DFT results

1. NaFeO2 (C2/m): GGA-PBEsol a 5.312 Å, unit-cell parameter b 2.972 Å, c 5.608 Å, theoretical density 4.388 g/cm^3, mean nearest-neighbor separation 2.102 Å, conventional unit cell angle β 108.6 degrees [observed: NaFeO2 (phase not stated): density 4.05 g/cm³]
2. delafossite AgTaN2 (R-3m): GGA-PBE calculated band-gap energy 0.82 eV
3. AlSbO₄ (I-4), at 1.5 GPa: GGA-PBE theoretical density 3.215 g/cm^3, mean nearest-neighbor separation 1.784 Å, minimum Al–neighbor distance d_min 1.763 Å
4. Cu₂WS₂Se₂, atomically thin sheet, in-plane ε_xx = ε_yy = -1.6%: GLLB-SC calculated min. direct gap 2.478 eV
5. Hf2ZrSiO8 (I-4m2), +1.5% biaxial strain in the (001) plane, other dimensions held: rev-vdW-DF2 calculated band-gap energy 4.18 eV
6. TiO2 (P6222): r²SCAN calculated band-gap energy 3.93 eV [observed: TiO2 (anatase, I41/amd): band gap 3.2 eV]
7. GaP (Pa-3): RPBE mean atomic volume 20.0 Å³ per atom [observed: GaP (F-43m): volume 20.24 Å³/atom (diffraction)]
8. InGaAlP₃ (P3m1), under biaxial strain of +2.25% in the (11-20) plane, other dimensions fixed: HSE06@PBE calculated min. direct gap 1.722 eV
9. Ti₂TaMo₃ (Cmmm), under biaxial strain of +2% in the (001) plane, other dimensions fixed: vdW-DF-C09 DOS near E_F (about ±0.2 eV) 1.085 states/eV per atom
10. MgZn₆O₇ (Imm2), +1% (001) biaxial strain: GGA-PBE calculated min. direct gap 0.894 eV
11. half-Heusler TiPtGe (F-43m): PET-OMat-S (machine-learned potential) mean atomic volume 17.9 Å³ per atom
12. Ru₂CuAl₆ (C2/m): r²SCAN DOS near E_F (about ±0.2 eV) 0.191 states/eV per atom
13. Pb₄CdSe₃Te₂ (Cm): GFN1-xTB (tight binding) compression modulus 73 GPa
14. α-CsCl, +0.5% (001) biaxial strain: revPBE mean atomic volume 38.1 Å³ per atom [observed: unstrained CsCl (Pm-3m): volume 35.04 Å³/atom (diffraction)]
15. chalcopyrite MgSiN2 (I-42d), at 2.5 GPa: PET-OMat-S (machine-learned potential) mean atomic volume 10.7 Å³ per atom
16. In₃GaAlSb₅ (Cm): GGA-PBE (remark: doubtful) Θ_D (elastic) 205.7 K
17. Sr2ZrRuO6 (P4/mmm): GGA-PBEsol mean atomic volume 12.9 Å³ per atom
18. FeNiGe2 (Pmc21), -2.25% biaxial strain in the (001) plane: GGA-PBEsol net spin moment 0.30 μB per atom
19. NaLiAu₂Se₂ (P4mm): WC lowest optical phonon frequency at Γ (imaginary shown as negative) -68.61 cm-1
20. HGaO2 (Pmn21), on the lattice of HInO2: B3LYP calculated min. direct gap 3.473 eV [observed: HGaO2 (α, Pnma): optical gap 5.27 eV (direct allowed transition, sol-gel dip-coated film on quartz, UV-VIS absorption)]
21. W₃MoSe₈ (Imm2), -1% (001) biaxial strain: CHGNet 0.3.0+D3(BJ) (machine-learned potential) mean atomic volume 19.7 Å³ per atom
22. B₈N₇P (Fmm2): vdW-DF-cx effective mass of electrons 0.42 mₑ
23. YFe₄Ni₃O₁₂ (Im-3): r²SCAN net spin moment 1.02 μB per atom
24. CoNiGeSi (P2₁): GGA-PBE mean atomic volume 12.0 Å³ per atom